First-principles data

Crystal  Symmetry  Case  Functional  Remark  Result  experiment
MgZnO2  Amm2  -  LDA  -  computed band gap Eg 1.77 eV  Mg0.5Zn0.5O (alloy): band gap = 4.5 eV (film)
MoWN2  P-6m2  (0001)-plane biaxial strain: +2%  PBEsol  -  mean atomic volume 10.3 A^3/atom  -
Nb3VSe8  P3m1  -  PBE+D3(BJ)  -  magnetic moment per atom 0.09 μB per atom  -
ScInN2  P4/mmm  -  LDA  doubtful: it includes the strain energy of another functional's geometry  formation energy per atom -1.11 eV atom⁻¹  -
VPt2Se4Te2  P-3m1  (0001)-plane biaxial strain: -1%  PBE+D3(BJ)  -  magnetic moment per atom 0.16 μB per atom  -
half-Heusler ErNiSb  F-43m  -  PBEsol  -  mean atomic volume 20.4 A^3/atom  volume = 20.55 Å³/atom (diffraction)
ZrHfS3Se  P3m1  -  PBE+D3(BJ)  -  mean atomic volume 22.3 A^3/atom  -
W2Nb3  Fmmm  (001)-plane biaxial strain: +2%  PBE  -  density of states within about 0.2 eV of the Fermi energy 0.769 states/eV per atom  -
Hf2ZrNiSi4  Pm  under uniaxial strain of +1% in the [010] direction  r2SCAN  -  density of states within about 0.2 eV of the Fermi energy 0.459 states/eV per atom; energy difference ΔE with respect to the unstrained lattice 0.603 meV atom⁻¹; uniaxial stress σ (positive in tension) 1.404 GPa  -
SrTaO3  Pm-3m  on the lattice of BaTaO3  PBEsol  doubtful  density of states within about 0.2 eV of the Fermi energy 0.235 states/eV per atom  -
Y4As2S3  P-6m2  -  LDA  -  computed band gap Eg 0.00 eV  -
Ca2In2O5  Ima2  (001)-plane biaxial strain: +1%  PBE  -  electron effective mass m* 0.33 m0  -
LuNi9Si4  I4/mcm  -  PBE  -  unit-cell edge length a 7.746 angstrom; lattice constant c 11.38 angstrom  -
PbAl2SnO6  R3  -  SCAN  doubtful: it includes the strain energy of another functional's geometry  formation energy per atom -2.32 eV atom⁻¹  -
HfTiV2Si4  Pm  -  PET-OMat-S (machine-learned potential)  -  formation energy per atom -0.58 eV atom⁻¹  -
zincblende SiGe  F-43m  under uniaxial strain of -2% in the [111] direction  GFN1-xTB (tight binding)  without LO-TO splitting  top zone-centre optical mode 347 cm-1  Si0.5Ge0.5 (diamond-type random alloy, Fd-3m): highest zone-centre phonon = 490 cm⁻¹ (film, 300 K, Raman scattering)
Ag4FCl3  P4/mmm  (110)-plane biaxial strain: +0.5%  PBE+D3(BJ)  -  computed band gap Eg 0.62 eV  -
beta-tin Si  I41/amd  -  GFN1-xTB (tight binding)  -  bulk modulus K 120 GPa  Si (Fd-3m): bulk modulus = 98.8 GPa (300 K)
NiTeSe  P3m1  under uniaxial strain of -1% in the [0001] direction  PW91  -  mean atomic volume 20.5 A^3/atom  -
Sc7InN8  R-3m  -  revPBE  doubtful: the gap is so narrow that the bands may be inverted  direction-averaged hole mass mh (harmonic mean) 0.399 m0  -
Ta2Nb2AsP3  Cm  +2.4% biaxial strain in (010), no Poisson relaxation  PBEsol  -  computed band gap Eg 0.00 eV  -
AgCu2Al  R-3m  at 16 GPa  PBE  -  mean atomic volume 12.7 A^3/atom  -
Sc3Al2InN6  C2/m  -1.5% biaxial strain in the (001) plane  PBE0  -  computed band gap Eg 2.63 eV  -
Fe4Co3Ni  P4/mmm  -  RPBE  -  density of states within about 0.2 eV of the Fermi energy 1.007 states/eV per atom; spin polarisation near the Fermi level -70.14 %; maximum atom-resolved spin moment 2.788 μB  -
MnCu2SiO5  P4/nmm  -  r2SCAN  -  maximum atom-resolved spin moment 4.150 μB  -
Pt5NiSi3  Amm2  -  revPBE  -  computed band gap Eg 0.00 eV  -
zirconium monosilicide  Cmcm  -  PBE  -  density of states within about 0.4 eV of the Fermi energy 0.428 states/eV per atom  -
Ti2CoP2  P6_3/mmc  -  PBE  -  maximum atom-resolved spin moment 0.280 μB  -
Co2GaAl  P4/mmm  (100)-plane biaxial strain: -0.8%  r2SCAN  -  density of states within about 0.2 eV of the Fermi energy 0.464 states/eV per atom; average Fermi velocity 2.524 10⁵ m/s  -
MnFeNi2  Pmmm  (100)-plane biaxial strain: +2%  PBE  -  unit-cell edge length a 2.590 angstrom; unit cell dimension b 3.500 angstrom; lattice constant c 5.361 angstrom; density 7.796 g/cc; nearest-neighbor distance averaged over all atoms 2.549 angstrom; shortest center-to-vertex distance in the Mn coordination polyhedron 2.572 angstrom  -
ScInBN3  P-3m1  -  PET-OMAD-S (machine-learned potential)  -  wavenumber of the lowest-lying optical phonon at the Brillouin zone centre (negative if imaginary) -533.8 cm-1  -
K2NiF4-type Cs2AgF4  I4/mmm  -  optB88-vdW  doubtful: a missing or small moment may come from starting with too little spin, or none  density of states within about 0.2 eV of the Fermi energy 0.482 states/eV per atom  -